Computed values

Crystal & Space group & Case & Method & Remark & Result & lab value \\
\hline
triclinic La3 Lu1 O24 W6 & P1 & - & r²SCAN & - & formation energy per atom -2.86 eV per atom & - \\
rhombohedral Bi2 Rh3 S2 & R-3m & - & r²SCAN & - & lattice parameter a 5.909 Å; lattice constant c 13.40 Å & - \\
trigonal Hf3 Se6 Te4 Zr2 & P3m1 & Ta_Zr (site 1 of 2), sublattice concentration 1/6 & r²SCAN & - & density of electronic states g(E) within roughly 0.4 eV on either side of the Fermi level 0.252 states/eV per atom & - \\
tetragonal Ge4 La2 Pd3 Zn1 & P-4m2 & Zn_i[0], 30-atom cell, chemical potentials of the pure elements & BEEF-vdW & doubtful: it includes the strain energy of another functional's geometry & defect formation energy 2.52 eV & - \\
monoclinic Bi1 In4 & C2/m & - & LDA & - & density of electronic states g(E) within roughly 0.2 eV on either side of the Fermi level 0.452 states/eV per atom & - \\
monoclinic Al3 Ga2 In3 P8 & Cm & Hg_Ga (site 1 of 2), sublattice concentration 1/4 & TASK & doubtful: the moment doesn't fit the electron count, so bands are partly filled on this k-mesh & net spin magnetization integrated over the cell 0.546 μ_B; largest single-site spin moment (m_max) 0.105 μ_B & - \\
monoclinic Ba1 Li4 O4 Sr1 & C2/m & - & RPA@r²SCAN & doubtful: it includes the strain energy of another functional's geometry & mixing energy relative to Li2SrO2 and Li2BaO2 in the P-3m1 structure 11.60 meV/atom & - \\
beta-As2Te3 & - & free-standing 2D crystal, 3-layer & MVS & - & orientationally averaged effective hole mass (harmonic average) 0.340 m0 & - \\
hexagonal Al3 In2 Pd1 Y3 & P-62m & - & PET-OMat-S (machine-learned potential) & - & K0 74 GPa & - \\
orthorhombic Pt4 Sr3 Zn4 & Immm & V_Zn[0] (3-fold site), 33-atom cell, chemical potentials of the pure elements & HSE06 & doubtful: it includes the strain energy of another functional's geometry & defect formation energy 1.30 eV & - \\
tetragonal Ba3 Mg2 Zn1 & P4/mmm & Ba_Mg[0], 24-atom cell, chemical potentials of the pure elements & LDA & doubtful: it includes the strain energy of another functional's geometry & defect formation energy 0.08 eV & - \\
orthorhombic C2 Nb3 Ta1 & Pmc21 & - & PET-OMat-S (machine-learned potential) & - & atomic volume 14.2 Å³/atom & - \\
tetragonal Co1 Cu1 Pt2 & P4/mmm & - & PBEsol & - & K0 239 GPa & - \\
Cd4HgSeTe4 & Imm2 & (100) surface, 9.1 Å film & HSE12 & - & valence band maximum below the vacuum level 5.96 eV & - \\
tetragonal Ce1 Ge1 Ti1 & I4/mmm & - & PBEsol & - & lattice parameter a 3.984 Å; lattice constant c 15.75 Å; density 6.927 g/cc; mean nearest-neighbour (NN) spacing 2.798 Å; minimum nearest-neighbour distance 2.704 Å & a = 4.149, c = 15.909 Å (polycrystal, X-ray powder diffraction) \\
monoclinic As1 H1 Sr1 & P21/m & V_Sr[0], 48-atom cell, chemical potentials of the pure elements & PET-OMat-S (machine-learned potential) & - & defect formation energy 4.17 eV & - \\